First-principles data

Crystal  Space group  Case  expt.  Theory  Volume [Å³/atom]
HoInSe2  R-3m, No. 166  -  -  DFT (r2SCAN)  28.2
L12 Ni3Sn  Pm-3m  -2.4% uniaxial strain along [001]  unstrained Ni3Sn (Pm-3m): volume = 13.03 Å³/atom (diffraction)  DFT (PBEsol)  12.4